Crystal & Symmetry & Case & Functional & Remark & Result & expt. \\
\hline
Au$_{3}$CsTe$_{2}$ & P-3m1 & - & PET-OMat-S (machine-learned potential) & - & atomic volume 39.9 Å^3/atom & - \\
rock-salt NaCl & - & - & GW (G0W0 from PBE) & - & computed direct band gap 8.118 eV & band gap 9.0 eV (approximate, optical absorption) \\
niningerite (magnesium monosulfide) & - & - & PBEsol & - & atomic volume 17.4 Å^3/atom & volume 17.61 Å³/atom (diffraction) \\
TlBiTe$_{2}$ (thallium bismuth ditelluride) & R-3m & - & rev-vdW-DF2 & - & computed direct band gap 0.392 eV & - \\
Al$_{2}$CaGe$_{2}$ & P-3m1 & - & PBEsol & doubtful & phonon-limited basal-plane resistivity at 300 K 44.75 uOhm cm; c-axis resistivity due to electron-phonon scattering at 300 K 91.85 uOhm cm; electron-phonon coupling constant λ 0.195; electronic mean free path ℓ at 300 K 14.62 nm & - \\
rutile-type osmium(IV) oxide & - & at 2.5 GPa & PET-OMAD-S (machine-learned potential) & - & bulk modulus 299 GPa & - \\
rock-salt scandium monosulphide & Fm-3m & at 2.5 GPa & PET-OMAD-S (machine-learned potential) & without LO-TO splitting & highest-frequency Γ mode without LO–TO splitting 346 cm^-1 & - \\
hawleyite (cadmium monosulfide) & - & (001) biaxial strain, ε = -3.6% & GW (G0W0 from PBE) & - & computed E$_{gap}$ 1.86 eV & unstrained CdS (sphalerite, F-43m): band gap 2.42 eV (298 K) \\
Al$_{3}$Ba$_{3}$Si$_{2}$GeH$_{3}$ & R3 & - & PET-OMAD-S (machine-learned potential) & - & atomic volume 20.5 Å^3/atom & - \\
NbSiC2 & R3m & - & PBE & - & near-Fermi-level density of states (DOS, window half-width ≈ 0.2 eV) 0.462 states/eV per atom; mean Fermi speed 3.360 10⁵ m/s & - \\
WC-type zirconium monotelluride & - & - & PBEsol & - & atomic volume 23.3 Å^3/atom & volume 23.63 Å³/atom (diffraction) \\
K2NiF4-type ZrBa$_{2}$O$_{4}$ & - & - & rigid-ion Morse (force field) & - & atomic volume 17.0 Å^3/atom & volume 17.16 Å³/atom (diffraction) \\
zinc-blende Si$_{0.5}$Ge$_{0.5}$ & - & -1.5% equibiaxial strain in (001), other strain components zero & PBE0 & - & computed direct band gap 3.750 eV & - \\
ordered AlAs$_{0.5}$Sb$_{0.5}$ & P-4m2 & (001) biaxial strain, ε = -0.75% & PBEsol & - & cell parameter a 4.153 Å; lattice parameter c 5.962 Å; theoretical density 4.048 g/cm³; mean nearest-neighbour (NN) spacing 2.525 Å; shortest As–neighbor distance in the first coordination shell 2.493 Å; distance from arsenic to the furthest atom in its first coordination sphere 2.493 Å & - \\
NbAs$_{2}$ (niobium diarsenide) & C2/m & - & PBEsol & without LO-TO splitting & highest-frequency Γ mode without LO–TO splitting 297 cm^-1 & highest zone-centre phonon 300 cm⁻¹ (monoclinic, single crystal, 10 K, polarized Raman scattering) \\
Na2Te & Fm-3m & - & PBE+D3(BJ) & - & electron effective mass m* 0.22 m_0 & - \\
rock-salt BaTe & Fm-3m & +1% biaxial strain in the (001) plane & HSEsol & - & computed direct band gap 2.622 eV & - \\
Sr2PI & R-3m & - & PBEsol & - & lowest q = 0 optical phonon frequency ν$_{opt}$ (minus sign if imaginary) 62.14 cm^-1; directionally averaged lattice thermal conductivity κ$_{L}$ at 300 K 1.803 W m⁻¹ K⁻¹; in-plane (⊥ c) lattice thermal conductivity at 300 K 2.076 W m⁻¹ K⁻¹; c-axis lattice thermal conductivity at 300 K 1.256 W m⁻¹ K⁻¹; lattice thermal conductivity (κ$_{xx}$ + κ$_{yy}$ + κ$_{zz}$)/3 at 300 K with one isotope per element 1.806 W m⁻¹ K⁻¹ & - \\
B2 ruthenium monoaluminide & - & - & PBEsol & - & atomic volume 13.2 Å^3/atom & volume 13.39 Å³/atom (diffraction) \\
CsCl-type AgLi & Pm-3m & - & LAK & - & atomic volume 17.2 Å^3/atom & volume 15.90 Å³/atom (diffraction) \\
h-scandium(III) nitride & P6$_{3}$/mmc & - & PBEsol & - & bulk modulus 172 GPa & ScN (Fm-3m): bulk modulus 221 GPa (powder, synchrotron XRD in a diamond anvil cell to 53.9 GPa) \\
Ca$_{4}$SO$_{3}$ & Pm-3m & - & PBEsol & - & bulk modulus 90 GPa & - \\
antifluorite Li2S & Fm-3m & +1.5% biaxial strain in the (110) plane & PBEsol & - & Hill shear modulus 32.46 GPa; Young's modulus E in the Hill approximation 76.08 GPa; E$_{strained}$ − E$_{unstrained}$ 1.815 meV/atom; average of the two in-plane principal stresses (tension taken as positive) 1.395 GPa; ν$_{H}$ 0.172 & - \\
Li2CuPb & F-43m & - & PBEsol & - & elastic modulus C$_{44}$ 47.98 GPa; ν$_{H}$ 0.265; longitudinal wave speed c$_{L}$ in a polycrystal 3.468 km/s; polycrystalline transverse sound velocity 1.961 km/s; elastic Debye temperature θ$_{D}$ 257.6 K & - \\
B1 magnesium monoxide & - & (110) biaxial strain, ε = +1% & PBEsol & - & lowest q = 0 optical phonon frequency ν$_{opt}$ (minus sign if imaginary) 362.3 cm^-1 & - \\
BiCs & P4/mmm & - & r²SCAN & - & atomic volume 40.7 Å^3/atom & - \\
ordered Sc$_{0.5}$In$_{0.5}$N & R3m & - & PBEsol & doubtful & hole effective mass (harmonic mean over directions) 0.936 m_0 & - \\
Ta & Im-3m & - & PBEsol & - & atomic volume 17.7 Å^3/atom & volume 18.06 Å³/atom (diffraction) \\
α-scandium & - & - & PBEsol & - & elastic modulus C$_{13}$ 30.17 GPa; elastic modulus C$_{33}$ 106.3 GPa; elastic modulus C$_{44}$ 32.15 GPa; ν$_{H}$ 0.252; longitudinal wave speed c$_{L}$ in a polycrystal 5.718 km/s; polycrystalline transverse sound velocity 3.292 km/s & C13 29.4 GPa (hcp, single crystal, 298 K), C33 106.9 GPa (hcp, single crystal, 298 K), C44 27.7 GPa (295 K, measured values compiled by Hearmon), Poisson's ratio 0.279 (hcp, α, 298 K), longitudinal speed of sound 5.57 km/s (polycrystal, transducer transit time), transverse speed of sound 3.07 km/s \\
Ti$_{2}$CuRu & P4/mmm & at the lattice parameters of RuCuAl$_{2}$ & PBE & - & computed E$_{gap}$ 0.00 eV & - \\
Al$_{5}$VTaTi & P4/mmm & - & PBEsol & - & formation enthalpy -0.31 eV/atom & - \\
ordered In$_{0.25}$Al$_{0.75}$As & P-43m & - & GFN1-xTB (tight binding) & - & atomic volume 22.6 Å^3/atom & - \\